Simulation summary

According to PBEsol, AgF4Fe (space group #65) has a net magnetic moment of 0.00 μB/atom.
According to PBEsol, CdHgS3Zn (space group #156) has a lowest optical phonon at the zone centre (negative if imaginary) of 27.17 cm⁻¹.
At the MACE-MPA-0 (machine-learned potential) level, Co4IrSi10 (space group #139) shows an elastic constant C44 of 92.33 GPa.
At the rev-vdW-DF2 level, SnTiMoSe6 (space group Cm) (on the lattice of SnTiMoS6) shows a mean distance to the nearest neighbour of 2.542 Å and a mean distance from the Se site to its 3 nearest neighbours of 2.577 Å.
At the PBE+U level, Co9GdSi4 (space group #140) shows a largest spin moment on one atom of 6.930 μB.
According to PET-OMat-S (machine-learned potential), sodium metathioborate (space group #160) has a volume of 18.0 Å³/atom. In the lab, NaBS2 (R-3c) shows a volume of 20.65 Å³/atom (diffraction).
At the r2SCAN level, CoNiPd (space group #156) shows a density of states within about 0.2 eV of the Fermi level of 1.023 states/eV per atom, a mean Fermi velocity of 3.467 10⁵ m/s, a spin polarisation near the Fermi level of -72.16 % and a largest spin moment on one atom of 2.025 μB.
According to PBE, ordered Ga0.5Al0.5As (space group #156) has a lowest optical phonon at the zone centre (negative if imaginary) of 63.32 cm⁻¹.
According to PBE, hexagonal Na3P (space group P63/mmc) has a density of 1.761 g/cm³, a mean distance to the nearest neighbour of 2.888 Å, a lattice constant a of 4.963 Å, a lattice constant c of 8.834 Å and a mean distance from the P site to its 11 nearest neighbours of 3.077 Å. In experiments on it, the density is 1.74 g/cm³ (Na3As type, 298 K) and a = 4.99, c = 8.82 Å (DO18).
At the PBEsol level, tetragonal thallium monosulfide (space group #140) (P = 2 GPa) shows a volume of 23.7 Å³/atom. Experimentally, TlS (I4/mcm) at ambient pressure has a volume of 25.76 Å³/atom (diffraction).
According to PBEsol, Ag5PdSn2 (space group #6) has a mean distance from the Pd site to its 12 nearest neighbours of 2.909 Å.
At the PBEsol level, a two-dimensional (2D) nanosheet of Mo2ReS5Se (uniaxial ε = -1% along the shortest lattice translation) (remark: doubtful) shows a work function of 4.40 eV.
According to LDA, Co3RuSi4 (space group #146) has a density of states within about 0.2 eV of the Fermi level of 0.730 states/eV per atom and a largest spin moment on one atom of 0.000 μB.
At the GFN1-xTB (tight binding) level, wurtzite InP (space group P63mc) shows a volume of 26.7 Å³/atom. Experimentally, InP (F-43m) has a volume of 25.41 Å³/atom (diffraction).
At the PBE+D3(BJ) level, ordered W0.25Mo0.75Se2 (space group #187) ([1-100] axis strained uniaxially by +1%) shows a volume of 19.9 Å³/atom.
At the optB88-vdW level, Hf2S3Se3Ti (space group #156) shows a formation energy of -1.56 eV/atom.
At the PET-OMat-S (machine-learned potential) level, As2CaFeMn (space group #119) shows a volume of 17.8 Å³/atom.
According to SevenNet-l3i5 (machine-learned potential), SSe5Zn6 (space group #146) has a volume of 23.1 Å³/atom.
At the PBEsol level, dipotassium hexafluorostannate (space group #164) shows a calculated smallest direct gap of 5.260 eV.
At the HSE06 level, ordered Mg0.25Cd0.75S0.5Se0.5 (space group #38) ((010)-plane biaxial strain: -2.4%) shows a calculated band gap of 2.19 eV.
According to PBEsol, Ag3AlCo2 (space group #10) has a net magnetic moment of 0.32 μB/atom.
According to SevenNet-l3i5 (machine-learned potential), fluorite-type CoSi2 (space group Fm-3m) (-0.5% biaxial strain in the (111) plane) has a volume of 12.8 Å³/atom. In the lab, unstrained CoSi2 (Fm-3m) shows a volume of 12.87 Å³/atom (diffraction).
At the PBEsol level, B2FeIr2Mo (space group #31) ((010)-plane biaxial strain: -1%) shows a volume of 11.2 Å³/atom.
According to MACE-MPA-0 (machine-learned potential), a two-dimensional (2D) nanosheet of zirconium disulphide (uniaxial strain of +2.4% in the sheet plane, transverse to the shortest primitive vector) (remark: without LO-TO splitting) has a highest zone-center phonon frequency of 306 cm-1.